Q: What does DFT-r2SCAN give for Ba1 Hg1 O2 (R3̄m)?
A: The computed energy band gap is 2.89 eV.

Q: What does DFT-HSE06 give for B2 Ba1 S4 (Cc)?
A: The computed energy band gap is 3.68 eV.

Task: estimate the HSE06+D3 result for Ga1 In1 S2 Te1 (Cmc2₁).
Answer: computed energy band gap 1.91 eV

Q: What does G0W0 with spin-orbit coupling give for ordered Hg₀.₅Cd₀.₅Te₀.₂₅Se₀.₇₅ (C2)?
A: The computed energy band gap is 0.44 eV.

Q: What does r2SCAN+rVV10 give for F12 Mn1 Sb2 (P1̄)?
A: The computed energy band gap is 2.46 eV.

Task: estimate the DFT-HSE06 result for In1 Nb1 O3 (Fd3̄m).
Answer: computed energy band gap 0.00 eV

Task: estimate the an optimally tuned hybrid with spin-orbit coupling result for TlLa3O6 (Cmc21).
Answer: computed energy band gap 3.66 eV

Q: What does DFT-r2SCAN give for Be4 O7 Sb1 (F4̄3m)?
A: The computed energy band gap is 0.00 eV.

Q: What does DFT-HSE06 give for chalcopyrite CdGeAs2 (I-42d)?
A: The computed energy band gap is 0.44 eV.
In the lab, CdGeAs2 (I-42d) shows a band gap of 0.56 eV (295 K, infrared transmission).

Q: What does DFT-HSE06 give for Fe1 Ge1 Li1 O4 (Imma)?
A: The computed energy band gap is 2.60 eV.

Q: What does DFT-HSE06 give for Ba2 O8 P2 Zn1 (C2/m)?
A: The computed energy band gap is 5.43 eV.

Q: What does DFT-HSE06 give for Cu1 In1 Zr1 (F4̄3m)?
A: The computed energy band gap is 0.00 eV.

Q: What does DFT-r2SCAN give for Mn4 O12 Sm3 Sr1 (Pm) (remark: 4f levels left out)?
A: The computed energy band gap is 0.00 eV.

Task: estimate the DFT-HSE06 result for O5 Sb2 (C2/c).
Answer: computed energy band gap 2.40 eV
Experiment gives O5 Sb2 (phase not stated) a band gap of 3.0 eV (anodic passive film on the metal).

Q: What does HSEsol give for zinc blende CdTe (F4̄3m)?
A: The computed energy band gap is 1.51 eV.
Experiment gives it a band gap of 1.5 eV (zinc blende).

Q: What does DFT-HSE06 give for F6 Ir1 K1 (R3̄)?
A: The computed energy band gap is 1.99 eV.

Q: What does DFT-HSE06 give for I6 V1 Zr1 (P3̄1m)?
A: The computed energy band gap is 2.14 eV.

Q: What does DFT-r2SCAN give for rock salt YSb?
A: The computed energy band gap is 0.00 eV.

Task: estimate the DFT-HSE06 result for Al1 O6 Te1 Y1 (P3̄1c).
Answer: computed energy band gap 5.68 eV

Task: estimate the DFT-HSE06 result for rhombohedral Al4C3 (R-3m).
Answer: computed energy band gap 2.16 eV
When it is measured, the band gap is 2.3 eV (single crystal, optical absorption).

Task: estimate the DFT-HSE06 result for Ba3 O11 Te4 (P1̄).
Answer: computed energy band gap 4.37 eV

Q: What does DFT-HSE06 give for Ti3GeO8 (C222)?
A: The computed energy band gap is 3.96 eV.

Q: What does DFT-HSE06 give for Na6 O1 Te2 (Fm3̄m)?
A: The computed energy band gap is 1.49 eV.

Q: What does r2SCAN+U give for Mg1 Ni2 O4 (I4₁/amd)?
A: The computed energy band gap is 0.24 eV.